DFT results

PBE+D3(BJ) predicts that As on the Se site (site 4 of 4) in monoclinic WSSe (Cm) (x_As = 25%) has a lattice constant a of 25.39 Å, a lattice constant b of 3.217 Å, a lattice constant c of 5.544 Å, a mean distance from the doped site to its 3 nearest neighbours of 2.556 Å and a change in volume per atom of -0.997 %.
HSE06@PBE predicts that MgZn2O3 (P3m1) has a computed smallest direct gap of 3.064 eV. In the lab, MgZn2O3 (alloy, P63mc) shows a band gap of 3.99 eV (film, optical transmission).